Simulation summary

LaAsTe3 in P21/m by MACE-MPA-0 (machine-learned potential) (remark: doubtful: it relaxed to a cell whose proportions differ from the given one's by over 8%) -> volume 31.0 Å³ per atom
ZnMgO₂ in P3m1, +4.5% [11̄00]/[112̄0] shear strain by r2SCAN -> calculated smallest direct gap 2.239 eV [experiment: ZnMgO2 (alloy, P63mc): band gap = 4.5 eV (film)]
Ru₄GeSi₃ in R3 by PBEsol -> elastic constant C33 396.2 GPa, elastic constant C44 95.82 GPa, Poisson's ratio (Hill average) 0.296, longitudinal speed of sound in a polycrystal 6.391 km/s, transverse speed of sound in a polycrystal 3.443 km/s, elastic Debye temperature 483.9 K
GeSi₇ in R3m, -3% (0001) biaxial strain by GFN1-xTB (tight binding) -> calculated smallest direct gap 0.804 eV
ZrHfSiGe in Pm by r2SCAN -> density of states within about 0.2 eV of the Fermi level 0.256 states/eV per atom
Cs₂Rb₂PBr in R3̄m by PBE (remark: without LO-TO splitting) -> highest zone-center phonon frequency 167 cm⁻¹
NiMn₂Fe in P4/mmm, keeping the FePt₂Ni lattice by LDA -> mean Fermi velocity 2.005 10⁵ m/s, spin polarisation near the Fermi level 13.56 %, elastic constant C11 -301.2 GPa, elastic constant C12 -374.4 GPa, elastic constant C13 -139.4 GPa, elastic constant C33 -9.51 GPa
AuCo₃ in Pm3̄m by PET-OMat-S (machine-learned potential) -> bulk modulus 181 GPa
VTiCN in P3m1 by PET-OMat-S (machine-learned potential) -> volume 9.5 Å³ per atom
MgCd2ZnO4 in Pmmm, at 3 GPa by PBE -> volume 11.8 Å³ per atom
SnGeSeTe in Pmm2 by LDA (remark: without LO-TO splitting) -> highest zone-center phonon frequency 164 cm⁻¹
HfTaSe4, sheet by PBE -> lattice constant a 3.620 Å, lattice constant b 6.287 Å, mean distance to the nearest neighbour 2.630 Å, height between the outermost atoms 3.263 Å, shortest distance from Se to its first shell of neighbours 2.618 Å, longest distance from Se to its first shell of neighbours 2.676 Å